First-principles data

Within rev-vdW-DF2, CaHfPt₂Al (I-4m2) is found to have a density of states N(E) averaged over approximately EF ± 0.2 eV of 0.661 states/eV per atom.

SrGeAs₂O₈ (C2/m) was studied in AM05, where its electron effective mass equals 0.45 m_0.

CsRbTlInTe₂ (Pm) was studied in r2SCAN+SOC, where its Cs₂TlInTe₂–Rb₂TlInTe₂ mixing energy (Pm endmembers as reference) equals -1.614 meV/atom.

ZrPt₂S₂Te₄ (P3m1) (under an applied pressure of 0.5 GPa) was studied in r2SCAN+rVV10, where its density of states N(E) averaged over approximately EF ± 0.2 eV equals 0.387 states/eV per atom.

Al₆AsN₅ (P31m) was studied in DFT (r2SCAN), where its electron effective mass equals 0.28 m_0.

Within hybrid DFT (HSE06), MnS (Cmc21) is found to have a theoretical electronic band gap of 3.53 eV.

RbMg₄P₂Bi (P4/mmm) was studied in DFT (r2SCAN), where its volume per atom equals 27.4 Å3/atom.

Sr₂IrCu (R3m) was studied in DFT-PBEsol, where its volume per atom equals 30.0 Å3/atom.

Within HSE12+SOC, γ-TiAl (P4/mmm) is found to have a density of states N(E) averaged over approximately EF ± 0.2 eV of 0.483 states/eV per atom and an average electron speed at the Fermi level of 6.074 10⁵ m/s.

Within PET-OMat-S (machine-learned potential), Al₇As₅Sb₂ (R3m) (under an applied pressure of 1.5 GPa) is found to have a wavenumber of the lowest-lying optical phonon at the Brillouin zone centre (negative if imaginary) of 34.57 1/cm.

Ba₂AgAu₄Bi₃ (P-4m2) was studied in rev-vdW-DF2, where its volume per atom equals 28.7 Å3/atom.

α-PbBiVO₅ (under uniaxial strain of -1% in the [001] direction) was studied in optB86b-vdW, where its theoretical smallest valence-to-conduction band gap at the same k-point equals 2.832 eV.

Within DFT (r2SCAN), AuFeO₂ (R-3m) is found to have a theoretical density of 9.536 g cm⁻³, an average distance from each atom to its closest neighbor of 2.042 angstrom, an a-axis lattice constant of 3.048 angstrom, a cell parameter along the c axis of 18.49 angstrom and an avg. NN distance at the Fe site (6 neighbors) of 2.038 angstrom.

Within DD-RSH-CAM, SrPb₅Te₆ (C2/m) (under biaxial strain of +4.5% in the (010) plane) is found to have a theoretical electronic band gap of 1.35 eV.

Within PBEsol+D3(BJ)-ATM, K3H2Br (P-3m1) is found to have a wavenumber of the lowest-lying optical phonon at the Brillouin zone centre (negative if imaginary) of 67.23 1/cm, a mean electronic dielectric constant ε∞ of 2.836, an isotropically averaged refractive index n(λ → ∞) of 1.684 and a birefringence (ne − no) of 0.004.

As measured, BaAl2O4 (P63) has an optical gap of 6.5 eV (roughly, at 10 K, by ultraviolet excitation spectroscopy, on a powder). high-temperature hexagonal BaAl₂O₄ (sheared by +1.8% between the [1-100] and [0001] axes) was studied in hybrid DFT (HSE06), where its theoretical electronic band gap equals 5.63 eV.

Mg₂ZnO₃ (I4/mmm) (under uniaxial strain of -1.6% in the [001] direction) was studied in DFT (r2SCAN), where its strain energy equals 1.972 meV/atom and its uniaxial normal stress (compression negative) equals -4.151 GPa.

Mo₂O₂Br₇Cl (P1) was studied in r2SCAN+rVV10, where its E_f equals -1.15 eV per atom.

spinel MgSc₂Se₄ was studied in AM05, where its volume per atom equals 24.6 Å3/atom.

TiIrRhCu (F-43m) was studied in hybrid DFT (HSE06), where its volume per atom equals 13.6 Å3/atom.

AgHfPO₅ (C2/c) was studied in r2SCAN+D3(BJ), where its mean electronic dielectric constant ε∞ equals 3.540 and its isotropically averaged refractive index n(λ → ∞) equals 1.881.

Sr2AgAuPd2Si4 (C222) was studied in SevenNet-l3i5 (machine-learned potential), where its E_f equals -0.56 eV per atom.

Sn₃GeRuP₄ (P1) was studied in DFT-PBEsol, where its bulk modulus B0 equals 95 GPa.

Within DFT-PBEsol, CdPtNiZn (I-4m2) is found to have a density of states N(E) averaged over approximately EF ± 0.2 eV of 0.340 states/eV per atom, an average electron speed at the Fermi level of 7.705 10⁵ m/s, a Voigt–Reuss–Hill shear modulus of 45.71 GPa, an aggregate Young's modulus Y (VRH) of 125.6 GPa, an elastic constant C11 of 193.7 GPa and an elastic constant C12 of 147.4 GPa.